Simulation summary

- trigonal N$_6$TaTi$_2$Zr$_3$ (#164): r2SCAN meta-GGA volume 11.0 Å³ per atom
- trigonal Cd$_3$HgMg$_2$Se$_6$ (#156): DFT-LDA electron effective mass 0.05 electron masses
- tetragonal MoRuTaW (#99), constrained to the TiTaMoRu lattice: r2SCAN meta-GGA resistivity times mean free path, ρλ (in the basal plane) 13.21 10⁻¹⁶ Ω m², resistivity times mean free path, ρλ (along c) 18.25 10⁻¹⁶ Ω m²
- tetragonal RuTi$_2$ (#139): optB88-vdW density of states within about 0.2 eV of the Fermi level 0.993 states/eV per atom, mean Fermi velocity 3.116 10⁵ m/s
- thiogallate-type Al$_2$CdS$_4$: PET-OMAD-S (machine-learned potential) (remark: without LO-TO splitting) highest zone-center phonon 441 cm⁻¹; vs expt.: highest zone-centre phonon 446.9 cm⁻¹ (single crystal, Raman scattering at room temperature)
- MgScInZn (Pmmm): DFT (PBEsol) Poisson's ratio (Hill average) 0.286, longitudinal speed of sound in a polycrystal 4.575 km/s, transverse speed of sound in a polycrystal 2.506 km/s, elastic Debye temperature 309.0 K
- Li4TeSeS4 (C2/m): r2SCAN meta-GGA volume 19.2 Å³ per atom
- tetragonal GaPt$_2$SrTi (#119), ε$_{biax}$ = -1% in the (001) plane: DFT (PBEsol) density of states within about 0.2 eV of the Fermi level 0.971 states/eV per atom, energy relative to the unstrained cell 1.419 meV/atom, mean in-plane stress, positive in tension -1.288 GPa
- tetragonal NiPtSi (#131): DFT-LDA density of states within about 0.2 eV of the Fermi level 0.339 states/eV per atom
- orthorhombic O$_8$Sn$_3$Ti (#71): HSE06 hybrid DFT computed band gap 3.82 eV
- hexagonal BrF$_2$K (#194): DFT (PBEsol) hole mass (harmonic mean over directions) 2.150 m_e, elastic constant C11 24.35 GPa, elastic constant C12 12.42 GPa, elastic constant C13 15.84 GPa, elastic constant C33 33.58 GPa
- ε-Au$_3$In, pressure: 9 GPa: DFT (PBEsol) lowest optical phonon at the zone centre (negative if imaginary) 53.09 cm⁻¹
- monoclinic AgBr$_5$Sn$_2$ (#15): r2SCAN meta-GGA lowest optical phonon at the zone centre (negative if imaginary) 12.04 cm⁻¹, mean electronic relative permittivity 5.124, long-wavelength refractive index (mean over directions) 2.264
- monoclinic MoO$_5$Zn$_2$ (#5), pressure: 6 GPa: r2SCAN meta-GGA computed smallest direct gap 2.285 eV
- monoclinic AsIn$_6$P$_4$Sb (#8), ε$_{biax}$ = +3% in the (010) plane: SevenNet-0 (machine-learned potential) energy relative to the unstrained cell 12.35 meV/atom, mean in-plane stress, positive in tension 2.253 GPa
- alpha-TeO2 (P41212), -1% biaxial strain in the (110) plane: DFT (PBEsol) static dielectric constant 27.5; vs expt.: unstrained TeO2 (P41212): static permittivity 23.44 (single crystal)
- tetragonal CoSiTi (#129), pressure: 15 GPa: BEEF-vdW (remark: without LO-TO splitting) highest zone-center phonon 464 cm⁻¹
- trigonal HgMg$_2$S$_4$Zn (#156): DFT (PBEsol) lowest optical phonon at the zone centre (negative if imaginary) 29.23 cm⁻¹
- monoclinic LuN$_3$W (#11): DFT-LDA hole mass (harmonic mean over directions) 0.680 m_e
- Ti4Ga3Si5 (Cm): DFT (PBEsol) bulk modulus 131 GPa
- tetragonal GeN$_4$SiZn$_2$ (#82), ε$_{biax}$ = -1% in the (001) plane: PBEsol on HSE06 bands with spin–orbit coupling electron mobility at 300 K (mean over directions) 662.8 cm²/(V s), electron mobility at 300 K (in the strained plane, on average) 662.1 cm²/(V s), electron mobility at 300 K (normal to the strained plane) 664.1 cm²/(V s)
- orthorhombic CdCu$_4$Li$_5$ (#65): HSE06 hybrid DFT formation energy -0.06 eV per atom
- cubic AlCoIrTi (#216), pressure: 12 GPa: SevenNet-l3i5 (machine-learned potential) volume 12.9 Å³ per atom
- monoclinic F$_{14}$NbSr$_2$Ta (#6), ε$_{biax}$ = +0.75% in the (001) plane: r2SCAN meta-GGA lowest optical phonon at the zone centre (negative if imaginary) 48.51 cm⁻¹, mean electronic relative permittivity 2.423, long-wavelength refractive index (mean over directions) 1.557